How well do first-principles methods describe CeZn11 (I41/amd)?

Density: calculated: r²SCAN 7.63 g/cm³ | measured: 7.32 g/cm³ (BaCd11 type, X-ray density, X-ray powder diffraction)
Volume: calculated: r²SCAN 15.58 Å³/atom | measured: 16.24 Å³/atom (293 K, diffraction)